Calculated properties

formula  symmetry  system  functional  remark  computed lowest direct bandgap [eV]  experiment
ordered Hg0.25Mg0.5Zn0.25Se0.25Te0.75  Amm2  -  DFT (PBEsol)  -  0.421  -
chalcopyrite CdSnP2  I-42d  -  HSE06 hybrid DFT  -  1.183  band gap = 1.17 eV (chalcopyrite, 298 K, direct)
Mg6 S5 Te1  Cm  -  B1WC  -  3.426  -
ScRhTe  F-43m  -  HSE06 hybrid DFT  -  1.071  -
ordered Mg0.5Zn0.5O  P-6m2  +3% isotropic strain within the (10-10) plane  r2SCAN meta-GGA  -  2.323  Mg0.5Zn0.5O (alloy, P63mc): band gap = 4.5 eV (film)
Al5P3As2  R3m  -2.4% biaxial strain in the (0001) plane  HSE06 hybrid DFT  -  3.001  -
GeBiSe3  R-3  -  HSE12  -  1.096  -
Al5As4Sb  I-4m2  -  vdW-DF3-opt2  -  1.168  -
cubic indium monophosphide  F-43m  -  HSE06 hybrid DFT  -  1.370  band gap = 1.35 eV (300 K)
SrGeV2O8  C2/m  -  DSH  -  6.795  -
Cd1 K2 O2  I4/mmm  -  HSE06 hybrid DFT  -  3.047  -
rutile tin(IV) oxide  -  pressure: 4.5 GPa  r2SCAN0  -  4.609  SnO2 (tetragonal, P42/mnm) at ambient pressure: band gap = 3.6 eV
Al5 N6 Sc1  P-4m2  +0.8% isotropic strain within the (110) plane  evGW@r2SCAN  -  4.634  -
Cd1 P1 Rb1  P63/mmc  lattice parameters set to KCdP values  PBEsol+D3(BJ)  -  0.659  -
Al5 N2 P3  R3m  -  BLYP  doubtful: the gap is so narrow that the bands may be crossed or inverted  0.015  -
O4 Si1 W1  I41md  -  r2SCAN meta-GGA  -  0.825  -
PbO  I4/m  +2.4% shear strain between [100] and [001]  HISS  -  2.711  unstrained PbO (P4/nmm): smallest direct gap = 2.84 eV (300 K, optical absorption)
Ga2 N5 Sc2 Y1  I4/mmm  -  RS-DDH  -  0.926  -
In1 N4 Sc2 Y1  Pmm2  +2% isotropic strain within the (010) plane  HSE06 hybrid DFT  -  1.725  -
MgGa2GeN4  Pm  -  HSE06 hybrid DFT  -  2.910  -
lanthanum scandium oxide  P21/m  -  RS-DDH  -  6.163  LaScO3 (Pnma): band gap = 6.0 eV (onset of optical conductivity)
ordered In0.25Ga0.5Al0.25P  I-42m  -  HSE06 hybrid DFT  -  2.325  -
ordered Ga0.5Al0.5O  R-3m  -1.2% axial strain in the [1-100] direction  HSE06 hybrid DFT  doubtful  1.124  -
InAl3P4  Pmm2  on the lattice of InAl3As4  HISS  -  2.645  -
Al1 Nb1 O6 Pb2  Fm-3m  strained +3.6% in shear between [001] and [110]  r2SCAN+rVV10  -  2.927  -
skippenite (Bi2Se2Te)  R-3m  -  HSE06+D3(BJ)  -  1.061  Bi2Se2Te (alloy, R-3m): band gap = 0.25 eV (ARPES at 10-80 K)
B1 Li1 Mg1 N2  I-4m2  -  r2SCAN meta-GGA  -  3.897  -
chalcopyrite silver aluminium diselenide  -  -  HISS  -  2.787  band gap = 2.7 eV (powder, diffuse reflectance)
ordered SrS0.2Se0.8  I4/mmm  pressure: 1 GPa  DD-r2SCANH  -  3.884  -
Al2 N1 P1  P3m1  -0.8% isotropic strain within the (11-20) plane  mBJ  -  0.345  -
ordered Sc0.5Al0.5N  P2/m  -  HSE06 hybrid DFT  -  1.900  -
HfGeO4  Cmmm  +2% biaxial strain in the (001) plane  DD-r2SCANH  -  4.097  -